First-principles data

With GW (G₀W₀@r²SCAN), we obtain for GaAl7Sb2As6 [Pm] a calculated lowest direct bandgap of 1.589 eV.

With DD-r²SCANH, we obtain for InAlS2Se [Cmc21] (-1.5% biaxial strain in the (010) plane) a calculated E_gap of 3.3 eV.

With PBEsol, we obtain for HfZrMo4O16 (hafnium zirconium molybdenum oxide) [C2] (+1% biaxial strain in the (001) plane) an electron effective mass m* of 1.64 m₀.

With MACE-MPA-0 (machine-learned potential), we obtain for LaLuV2O8 [I-4m2] (-1.6% biaxial strain in the (100) plane) a strain energy E_s of 7.054 meV per atom and an average in-plane normal stress (+ tensile, − compressive) of -5.083 GPa.

With PET-OMAD-S (machine-learned potential), we obtain for Ag10Te4SeS [C2] a V/N of 25 Å3/atom.

With r²SCAN+rVV10, we obtain for Co2Pt3Ni3 intermetallic [Pm] (remark: doubtful: it includes the strain energy of another functional's geometry) a formation enthalpy of -0.1 eV atom⁻¹.

Calculations on ZrCoGe (zirconium cobalt germanide) [Pnma] (+2% uniaxial strain along [010]) with HISS yield a calculated E_gap of 0.0 eV.

With PBEsol, we obtain for Pb2HgS2Cl2 [C2/m] (+2% biaxial strain in the (001) plane) (remark: doubtful: it relaxed to a cell whose proportions differ from the given one's by over 8%) an orientationally averaged effective hole mass (harmonic average) of 1.599 m₀, a strain energy E_s of 4.077 meV per atom and an average in-plane normal stress (+ tensile, − compressive) of 1.189 GPa.

With HSE06, we obtain for MoN [P63/mmc] (+1.6% uniaxial strain along [1-100]) a density of states within about 0.2 eV of the Fermi energy of 0.283 states/eV per atom, a strain energy E_s of 4.587 meV per atom and a uniaxial stress (tension positive) of 9.274 GPa.

With PET-OMAD-S (machine-learned potential), we obtain for HfTa2N [P4/nmm] (remark: without LO-TO splitting) a highest-frequency Γ mode without LO–TO splitting of 538 cm^-1.

Calculations on KRuBi2O6 (potassium ruthenium bismuth oxide) [R3] (-2.4% biaxial strain in the (0001) plane) with PBEsol yield a V/N of 15 Å3/atom.

With LDA, we obtain for NaGaTe2 (sodium gallium telluride) [R-3m] a formation enthalpy of -0.4 eV atom⁻¹.

Calculations on Sc2TiCu [P4/mmm] (-1.5% uniaxial strain along [001]) with AM05 yield a calculated E_gap of 0.0 eV.

With r²SCAN+SOC, we obtain for L12 PdCu3 [Pm-3m] a V/N of 12 Å3/atom. Measurements on it find a volume of 12.56 Å³/atom (diffraction).

Calculations on K2SiAsP [Ima2] (-0.8% uniaxial strain along [001]) with HSE06 yield a longest As bond length in the first coordination shell of 2.372 angstrom and an average transverse strain of 0.163 %.

With r2SCAN, we obtain for CaCuFeGe2 (calcium copper iron germanide) [I-4m2] (+1.2% biaxial strain in the (001) plane) (remark: not the ground state) a density of states within about 0.2 eV of the Fermi energy of 0.469 states/eV per atom, a spin polarization near E_F of -29.12 %, a largest on-site spin moment of 2.749 Bohr magnetons, a strain energy E_s of 0.667 meV per atom and an average in-plane normal stress (+ tensile, − compressive) of 0.796 GPa.

Calculations on Hf8NiPd [P4/mmm] (+1% uniaxial strain along [110]) with r2SCAN yield a lattice constant a of 3.187 angstrom, a lattice parameter c of 19.79 angstrom, a density ρ of 13.16 g/cm^3, an average nearest-neighbour interatomic distance of 2.912 angstrom, a min. Hf–1NN distance of 2.746 angstrom and a longest Hf bond length in the first coordination shell of 3.563 angstrom.

With PET-MAD-S 1.6+D3(BJ) (machine-learned potential), we obtain for Cu2CdSiSe4 [I-42m] a formation enthalpy of -0.5 eV atom⁻¹.

With GW (G₀W₀@r²SCAN), we obtain for Sn3HfSSe7 [Cm] (+1% uniaxial strain along [010], other dimensions held) a calculated E_gap of 0.6 eV.

Calculations on HfSn2SiO8 [Pmmm] with PBEsol yield an electron effective mass m* of 0.28 m₀.

With HSE06, we obtain for ordered Sb2S0.5Se2.5 [C2/m] (remark: doubtful: it includes the strain energy of another functional's geometry) a formation enthalpy of -0.2 eV atom⁻¹.

With TASK, we obtain for rhombohedral LaCuO3 a density of states within about 0.2 eV of the Fermi energy of 0.245 states/eV per atom.

Calculations on MgAg2ZrSe4 (magnesium silver zirconium selenide) [I-4] (+3.6% biaxial strain in the (001) plane) with HSE06 yield a calculated lowest direct bandgap of 2.997 eV, an orientationally averaged effective hole mass (harmonic average) of 1.072 m₀, a strain energy E_s of 7.178 meV per atom and an average in-plane normal stress (+ tensile, − compressive) of 1.142 GPa.

With r²SCAN+D3(BJ), we obtain for C20H20F6O4PS12 [P-1] (-0.75% uniaxial strain along [010]) a V/N of 12 Å3/atom. Measurements on unstrained C20H20F6O4PS12 (P-1) find a volume of 12.20 Å³/atom (293 K, diffraction).

Calculations on VTa3B4 (vanadium tantalum boride) [Pmm2] with RPA@r²SCAN yield a formation enthalpy of -0.8 eV atom⁻¹.

With rMS-RPBEl, we obtain for ordered Fe3Ga0.5In0.5 [P4/mmm] a formation enthalpy of 0.0 eV atom⁻¹.

With r2SCAN, we obtain for SnZn5S3TeSe2 [Cm] an electron effective mass m* of 0.28 m₀.

With TM, we obtain for Pb3Te4 (lead telluride) [R-3m] a calculated E_gap of 0.0 eV.

Calculations on Ti3PbO [Pm-3m] with r2SCAN yield a density of states within about 0.2 eV of the Fermi energy of 0.660 states/eV per atom, a spin polarization near E_F of -1.58 % and a largest on-site spin moment of 1.044 Bohr magnetons.

With CHGNet 0.3.0 (machine-learned potential), we obtain for RuSb (ruthenium antimonide) [Pnma] (remark: doubtful: it relaxed to a cell whose proportions differ from the given one's by over 8%) a V/N of 19 Å3/atom. When it is measured, the volume is 18.15 Å³/atom (diffraction).

With HSE06, we obtain for InAlSbAs [P3m1] a calculated E_gap of 0.6 eV.

With LDA+SOC, we obtain for CoSn [Pm-3m] (on the lattice of CoAl) (remark: doubtful) a magnetic moment per atom of 0.0 μ_B/atom.